Calculated properties

1. Ag2CdSnSe2S2 in #7: DFT-HSE06 theoretical bandgap energy 1.32 eV
2. gamma-GeTe: DFT-HSE06 theoretical bandgap energy 0.58 eV [lab value: GeTe (distorted rock salt, R3m): band gap = 0.6 eV]
3. Zn6VO4(PO4)3 in P1: DD-r2SCANH with spin-orbit coupling theoretical bandgap energy 7.15 eV
4. Ti3SnO8 in P2: DFT-HSE06 theoretical bandgap energy 4.01 eV
5. LaGaGe2O7 in #14: DFT-HSE06 theoretical bandgap energy 4.94 eV
6. NaErTi2O6 in #31: DFT-HSE06 (remark: 4f levels left out) theoretical bandgap energy 4.10 eV
7. Li4Ta3NbO12 in R3: DFT-HSE06 theoretical bandgap energy 5.23 eV [lab value: LiNb0.25Ta0.75O3 (alloy, R3c): band gap = 4.18 eV (diffuse reflectance)]
8. TlGaTe2 in #140: r2SCAN+rVV10 theoretical bandgap energy 0.67 eV [lab value: band gap = 0.84 eV (thermal gap from electrical transport)]
9. Sr24Hf5VO36 in #2: r2SCAN0 theoretical bandgap energy 4.28 eV
10. Ga7AlRh8F48 in #148: r2SCAN0 theoretical bandgap energy 5.42 eV
11. Cs2NaRhF6 in #225: DFT-HSE06 theoretical bandgap energy 4.43 eV
12. In7AlSb8 in #216: G0W0 with spin-orbit coupling theoretical bandgap energy 0.32 eV
13. Sc3InS6 in #141: DFT-HSE06 theoretical bandgap energy 1.84 eV
14. LiCaBi in #62: DFT-HSE06 theoretical bandgap energy 1.10 eV
15. zircon-type BiVO4: r2SCANh theoretical bandgap energy 3.60 eV
16. Mg8V5O16 in P1: DFT-r2SCAN theoretical bandgap energy 0.24 eV
17. Ag8BiGa7O16 in C2/m: r2SCANh theoretical bandgap energy 1.98 eV
18. In2GeTe4 in #82, spin-paired calculation: HSEsol theoretical bandgap energy 0.87 eV
19. thortveitite-type Ca2As2O7 in #12: DFT-HSE06 theoretical bandgap energy 5.69 eV
20. TlMg8Sc15O32 in #166, spin-paired calculation: r2SCAN0 theoretical bandgap energy 6.18 eV
21. CaMg2N2 in #164: DFT-HSE06 theoretical bandgap energy 3.28 eV [lab value: band gap = 3.25 eV (powder, optical reflectance)]
22. KZnAs in P63/mmc: G0W0 with spin-orbit coupling theoretical bandgap energy 1.27 eV
23. LiNO2·H2O in #14: DFT-HSE06 theoretical bandgap energy 4.79 eV
24. BaSr15Sc32O64 in #42: DFT-HSE06 theoretical bandgap energy 4.45 eV